Experiment gives Ti2Ga (P63/mmc) a volume of 16.15 Å³/atom (diffraction). DFT (PBEsol) gives Ti2Ga in P63/mmc a volume per atom of 15.6 Å³/atom. DFT (r2SCAN) gives the point defect V<sub>Ge</sub><sup>0</sup> (next to 3 Ge and 1 Si) in monoclinic GeSi<sub>2</sub> in C2/m (Ge-rich limit, 72-atom supercell) (remark: doubtful) a ΔE<sub>f</sub> of 2.94 eV. DFT (PBEsol) predicts that rhombohedral Zn<sub>5</sub>S<sub>4</sub>Se in R3m has a lattice parameter along the a axis of 3.825 Å and a cell length c of 46.99 Å. Measurements on Cu (Fm-3m) find a mean surface energy of 1.725 J/m² (crystal-vapour). SevenNet-l3i5 (machine-learned potential) predicts that a (10-10) slab of hcp Cu (8.7 Å slab) has a surface energy per unit area of 1.45 J m⁻².